HSE06 predicts that Ca2OsBiO6 in R-3 (-2% biaxial strain in the (0001) plane) has a calculated energy band gap of 1.66 eV.
PBEsol+DMFT predicts that CoNiV2Sb4 in P-3m1 (+1.5% biaxial strain in the (0001) plane, other dimensions held) has a calculated energy band gap of 0.00 eV.
PBEsol predicts that CaPdBN in P4/nmm, no. 129 has a stiffness matrix element C44 of 62.46 GPa, an isotropic Poisson ratio (VRH) of 0.271, a polycrystalline longitudinal elastic wave velocity v$_{l}$ of 6.526 km/s, a speed of sound (shear waves, polycrystal) of 3.657 km/s and a Debye temperature derived from elastic moduli of 512.7 K.
HSE06+D3(BJ) gives C$_{10}$H$_{6}$P$_{4}$O$_{4}$ in Fmmm, no. 69 an electron effective mass of 0.21 m_e.
r2SCAN+SOC gives Nb$_{3}$Si in I$\bar{4}$, no. 82 a volume of 17.0 A^3/atom. Measurements on Nb3Si (Pm-3m) find a volume of 18.79 Å³/atom (diffraction).
r2SCAN gives Ag$_{3}$Au$_{3}$Sn$_{2}$ in R3m, no. 160 (on the lattice of Ag3Cu3Sn2) an average nearest-neighbor distance of 2.757 angstrom and an average Au-site bond length (first coordination sphere) of 2.922 angstrom.
HSE06 gives ZrTi$_{5}$AlP$_{2}$ in Amm2, no. 38 (on the lattice of ZrTi5AlAs2) a calculated energy band gap of 0.00 eV.
EAM (force field) gives CoPtPd5 in R3m an isotropic shear modulus μ (Hill approximation) of 59.76 GPa, a VRH-averaged elastic modulus E of 164.3 GPa, a stiffness matrix element C11 of 319.9 GPa, a stiffness matrix element C12 of 180.8 GPa, a stiffness matrix element C13 of 161.2 GPa and a stiffness matrix element C33 of 316.4 GPa.